First-principles data

Q: What does HSE give for the (100) surface of BeHg3Te4 [I-42m] (15.7 Å film) (remark: doubtful: the cells may differ in a second way, such as a distortion that only some of them made, so their differences needn't come from the stated change)?
A: The average nearest-neighbor distance is 2.669 Å, the film thickness (nucleus to nucleus) is 16.80 Å and the smallest interatomic separation is 2.435 Å.

Q: What does GGA-PBEsol give for Ag3SeF2 [Immm]?
A: The frequency of the lowest Γ-point optical mode (negative values denote imaginary frequencies) is 12.43 1/cm.

In the lab, BaTiO3 (R3m) shows a bulk modulus of 124 GPa (rhombohedral perovskite, 175 K, high-pressure neutron powder diffraction).
Task: estimate the HSE result for rhombohedral barium titanate [#160].
Answer: B0 108 GPa

Q: What does HISS give for a thin (001)-oriented layer of Sc5Si2Te2 (about 11 Å thick (on the ordered crystal's own axes), with Y for the outermost Sc)?
A: The electron work function is 2.53 eV.